First-principles data

PBEsol predicts that LiAg2In (space group Fm-3m) (on the lattice of LiAg2Ge) has an average nearest-neighbor distance of 2.728 Å and an average In-site bond length (8 nearest neighbors) of 2.728 Å.
r2SCAN gives tetragonal CaO6PbZr2 (space group P4/mmm) a theoretical energy gap of 3.3 eV.
PET-OMAD-S+D3(BJ) (machine-learned potential) gives tetragonal KMgN2Sc (space group P-4m2) (+1.6% uniaxial deformation along [001]) a minimum optical phonon frequency ω_min at the Γ point (imaginary modes negative) of 49.60 cm⁻¹.
MACE-MPA-0 (machine-learned potential) predicts that NiSi (space group P63/mmc) (started as NiAs type) has an atomic volume of 13 Å³/atom. In experiments on NiSi (Pnma), the volume is 12.09 Å³/atom (diffraction).
PBE0 gives rhombohedral cadmium titanate a theoretical lowest direct band-gap energy E_dir of 5.464 eV. In experiments on CdTiO3 (R-3), the band gap is 3.98 eV (film, 125.07 nm, UV-Vis transmission).
SevenNet-l3i5 (machine-learned potential) gives orthorhombic lead sulfate (space group Pmn2_1) a bulk modulus B of 29 GPa. Experimentally, PbSO4 (Pnma) has a bulk modulus of 59 GPa (synchrotron X-ray diffraction in a diamond anvil cell).
PBE predicts that tetragonal Al2CuNi (space group P4/mmm) ((110) biaxial strain, ε∥ = -4.5%, ε⊥ = 0) has an average nearest-neighbor distance of 2.414 Å, a shortest Cu–neighbor distance in the first coordination shell of 2.463 Å and a maximum first-shell Cu–neighbour separation r_max of 2.853 Å.
LDA predicts that GeSSe (space group P3m1) has a formation enthalpy of -0.2 eV/atom.
PBEsol predicts that a two-dimensional (2D) nanosheet of ReSSe has an electronic DOS in a window of about ±0.2 eV centered on the Fermi energy of 0.551 states/eV per atom and a mean 2D Young's modulus of 125.3 N/m.
PET-OMat-S (machine-learned potential) predicts that InB2Sb2As (space group Imm2) has a minimum optical phonon frequency ω_min at the Γ point (imaginary modes negative) of 68.73 cm⁻¹.
r2SCAN+rVV10 gives tetragonal Ca2O6SnTi (space group P4/mmm) a hole effective mass (harmonic mean over directions) of 1.171 mₑ.
PET-OMat-S (machine-learned potential) gives trigonal GeSi5 (space group P3m1) (remark: without LO-TO splitting) a top zone-centre optical mode of 493 cm⁻¹.